Calculated properties

neodymium hexaboride in Pm-3m was studied in revPBE, where its a equals 4.156 Å. When it is measured, a = 4.126 Å (CaB6 type, single crystal, X-ray diffraction).
Within rVV10, C15 LuRh2 in Fd-3m is found to have an a of 7.526 Å. Experiment gives it a = 7.416 Å (diffraction).
Within r²SCAN+rVV10, senarmontite (antimony trioxide) is found to have an a of 11.096 Å. When it is measured, a = 11.14 Å (senarmontite).
Within r²SCAN+rVV10, strontium yttrium niobate in P21/c is found to have an a of 5.790 Å, a cell parameter along the b axis of 5.869 Å, a c lattice constant of 10.039 Å and a β of 125.02 deg.
Within revPBE, CdIn2S4 in Fd-3m is found to have an a of 11.105 Å. Experimentally, it has a = 10.797 Å (spinel).
cesium manganese bromide in P63/mmc was studied in r²SCAN+D3, where its a equals 7.599 Å and its c lattice constant equals 6.415 Å. As measured, it has a = 7.618, c = 6.519 Å (powder X-ray diffraction).
orthorhombic europium(III) fluoride was studied in GGA-PBEsol, where its a equals 6.589 Å, its cell parameter along the b axis equals 6.993 Å and its c lattice constant equals 4.359 Å. Experiment gives it a = 6.623, b = 7.018, c = 4.396 Å (293 K, X-ray diffraction, on the paper's own axes).
Dy4GaSbS9 in Aea2 was studied in RPBE, where its a equals 13.677 Å, its cell parameter along the b axis equals 14.078 Å and its c lattice constant equals 14.427 Å. In the lab, it shows a = 13.476, b = 13.81, c = 14.011 Å (293 K, diffraction, on the paper's own axes).
cubic perovskite potassium niobate was studied in revPBE+D3, where its a equals 4.006 Å. Experiment gives KNbO3 (Pm-3m) a = 4.007 Å (cubic perovskite).
Within r²SCAN+rVV10, cobalt triantimonide skutterudite is found to have an a of 9.020 Å. Measurements on CoSb3 (Im-3) find a = 9.039 Å.
Within revPBE, α-potassium bifluoride is found to have an a of 5.913 Å and a c lattice constant of 7.160 Å. In the lab, it shows a = 5.68, c = 6.82 Å (F5_2 type).
hexagonal phosphorus pentoxide was studied in r²SCAN+rVV10, where its a equals 9.924 Å and its c lattice constant equals 13.397 Å. Experiment gives it a = 10.2, c = 13.5 Å (diffraction).
Within MS2, alpha-cadmium arsenide in I41/acd is found to have an a of 12.606 Å and a c lattice constant of 25.395 Å. In experiments on it, a = 12.67, c = 25.48 Å (α, body-centered tetragonal, single crystal, X-ray Weissenberg photographs).
Within AM05, spinel iron chromium sulfide is found to have an a of 9.705 Å. Experiment gives FeCr2S4 (Fd-3m) a = 9.989 Å (180 K, high-resolution synchrotron powder diffraction).
In2Te3 in Imm2 was studied in GGA-PBEsol, where its a equals 4.361 Å, its cell parameter along the b axis equals 13.042 Å and its c lattice constant equals 6.154 Å.
post-perovskite calcium iridate was studied in SCAN, where its a equals 3.167 Å, its cell parameter along the b axis equals 9.787 Å and its c lattice constant equals 7.241 Å. When it is measured, a = 3.143, b = 9.882, c = 7.302 Å (diffraction, on the paper's own axes).
Within BLYP, K3SmGa3B12S12I in P6322 is found to have an a of 13.235 Å and a c lattice constant of 9.544 Å. When it is measured, a = 12.921, c = 9.318 Å (293 K, diffraction).
Within B3LYP, layered monoclinic germanium disulfide (remark: it relaxed far from the starting structure) is found to have an a of 6.955 Å, a cell parameter along the b axis of 16.895 Å, a c lattice constant of 21.074 Å and a β of 90.93 deg. As measured, it has a = 6.695, b = 16.037, c = 11.423 Å (monoclinic layered, single crystal, 300 K, single-crystal X-ray diffraction, on the paper's own axes).
Within SCAN, brucite (magnesium hydroxide) is found to have an a of 3.129 Å and a c lattice constant of 4.636 Å. Experimentally, Mg(OH)2 (P-3m1) has a = 3.147, c = 4.769 Å (brucite).
Tm2S3 in Ia-3 was studied in r²SCAN, where its a equals 12.488 Å. Measurements on it find a = 12.449 Å (θ, Mn2O3 type).
Within RPBE, Ba4Ga4SnSe12 in P-421c is found to have an a of 14.187 Å and a c lattice constant of 6.667 Å. When it is measured, a = 13.607, c = 6.51 Å (153 K, diffraction).
cesium tin iodide in Pnma was studied in rev-vdW-DF2 (remark: it relaxed far from the starting structure), where its a equals 8.926 Å, its cell parameter along the b axis equals 12.372 Å and its c lattice constant equals 8.291 Å. As measured, it has a = 10.35, b = 4.763, c = 17.684 Å (300 K, X-ray diffraction, on the paper's own axes).
thallium bismuth telluride in R-3m was studied in r²SCAN0, where its a equals 4.527 Å and its c lattice constant equals 23.926 Å. In experiments on it, a = 4.526, c = 23.116 Å (CsCl2I type).
uranium trialuminide in Pm-3m was studied in HSEsol, where its a equals 4.262 Å. Measurements on UAl3 (Pm-3m) find a = 4.266 Å (AuCu3 type, made by interdiffusion of Al into U).
Within revPBE, CsYHgSe3 in Cmcm is found to have an a of 4.354 Å, a cell parameter along the b axis of 16.836 Å and a c lattice constant of 11.302 Å. As measured, it has a = 4.223, b = 15.839, c = 10.997 Å (153 K, diffraction, on the paper's own axes).
Ba6Ge25 clathrate was studied in r²SCAN+D4, where its a equals 14.604 Å. When Ba6Ge25 (P4132) is measured, a = 14.563 Å (298 K, XRD).
tetragonal zinc fluoride was studied in HSEsol, where its a equals 4.677 Å and its c lattice constant equals 3.107 Å. As measured, it has a = 4.72, c = 3.14 Å (rutile).
Within HSEsol, BaDy2CuO5 in Pnma is found to have an a of 12.027 Å, a cell parameter along the b axis of 5.596 Å and a c lattice constant of 7.065 Å. As measured, it has a = 12.206, b = 5.673, c = 7.136 Å (diffraction, on the paper's own axes).
CsHoZnTe3 in Cmcm was studied in PBE+D3, where its a equals 4.344 Å, its cell parameter along the b axis equals 16.720 Å and its c lattice constant equals 11.502 Å. In the lab, CsHoZnTe3 (Cmcm) shows a = 4.376, b = 16.721, c = 11.582 Å (153 K, X-ray diffraction, on the paper's own axes).
Within vdW-DF3-opt2, WCl4 in C2/m is found to have an a of 11.629 Å, a cell parameter along the b axis of 6.438 Å, a c lattice constant of 8.102 Å and a β of 131.52 deg. Experimentally, WCl4 (C2/m) has a = 11.782, b = 6.475, c = 8.062 Å (single crystal, single-crystal X-ray diffraction, on the paper's own axes).
ceria (CeO2) in Fm-3m was studied in PBE+D3, where its a equals 5.433 Å. As measured, CeO2 (Fm-3m) has a = 5.41 Å (fluorite, X-ray diffraction).
Within GGA-PBEsol, LuCo3B2 in P6/mmm is found to have an a of 4.890 Å and a c lattice constant of 2.978 Å. When it is measured, a = 4.959, c = 3.035 Å (diffraction).